{"formula": "Fe8Co3Ni", "sg": "#12", "xc": "SevenNet-l3i5 (machine-learned potential)", "polycrystalline shear modulus in the Voigt-Reuss-Hill approximation [GPa]": 82.23, "isotropic Young's modulus in the Voigt–Reuss–Hill (VRH) scheme [GPa]": 223.4, "maximum zone-centre phonon frequency ω_max of the modelled cell [cm⁻¹]": 302.1, "Hill-averaged Poisson ratio": 0.358, "longitudinal wave speed cL in a polycrystal [km s⁻¹]": 6.777, "vt (polycrystal) [km s⁻¹]": 3.183}
{"formula": "LaPtSn", "sg": "P-6m2", "case": "-3.6% biaxial strain in the (11-20) plane", "xc": "DFT-LDA", "mean atomic volume [Å^3/atom]": 23, "experimental value": "unstrained LaPtSn (Pnma): volume = 23.63 Å³/atom (diffraction)"}
{"formula": "Cu3AlS4", "sg": "#121", "case": "+0.75% uniaxial strain parallel to [001]", "xc": "r²SCAN", "unit-cell edge length a [Å]": 5.191, "cell length c [Å]": 10.64, "theoretical density [g/cm^3]": 4.006, "⟨dNN⟩ [Å]": 2.266, "shortest Al–neighbor distance in the first coordination shell [Å]": 2.267, "distance from Al to its farthest first-shell neighbor [Å]": 2.267}
{"formula": "TlPbGaCl6", "sg": "P3", "xc": "MS2", "mean atomic volume [Å^3/atom]": 27}